Crystal	Space group	Case	experiment	Theory	Remark	Result
hexagonal KZnP	P63/mmc, #194	-	-	LDA	-	calculated largest spacing between adjacent energy levels near the Fermi level 0.751 eV; calculated HOMO-LUMO energy gap ΔEHL 0.751 eV
triclinic Ge6STe5	P1, #1	-	-	HSE	-	calculated largest spacing between adjacent energy levels near the Fermi level 0.554 eV; calculated HOMO-LUMO energy gap ΔEHL 0.554 eV
rhombohedral magnesium carbodiimide	R-3m, #166	Pb replacing Mg (Pb_Mg), x_Pb = 25%	-	DD-r2SCANH	-	calculated largest spacing between adjacent energy levels near the Fermi level 4.464 eV; calculated HOMO-LUMO energy gap ΔEHL 4.464 eV
orthorhombic SrH2O2	Pnma, #62	Ca replacing Sr (Ca_Sr), 1 out of 8	-	HISS	-	calculated largest spacing between adjacent energy levels near the Fermi level 6.733 eV; calculated HOMO-LUMO energy gap ΔEHL 6.733 eV
monoclinic indium orthotantalate	-	Re replacing Ta (Re_Ta), 1 out of 4	-	r²SCAN	-	calculated largest spacing between adjacent energy levels near the Fermi level 2.110 eV; calculated HOMO-LUMO energy gap ΔEHL 0.695 eV
Mg2Si	Fm-3m	-	band gap 0.77 eV (antifluorite, 0 K)	HSE	-	calculated largest spacing between adjacent energy levels near the Fermi level 0.571 eV; calculated HOMO-LUMO energy gap ΔEHL 0.571 eV
orthorhombic SnSi5C6	C222, #21	N replacing C (N_C) (next to 4 Si), 1 out of 12	-	HSE	-	calculated largest spacing between adjacent energy levels near the Fermi level 2.080 eV; calculated HOMO-LUMO energy gap ΔEHL 0.000 eV
SbTaO4	Pnna	Mo substituting for Ta, 1 in 8	undoped SbTaO4 (Pna21): band gap 3.7 eV (powder, diffuse reflectance)	HSE	doubtful	calculated largest spacing between adjacent energy levels near the Fermi level 2.026 eV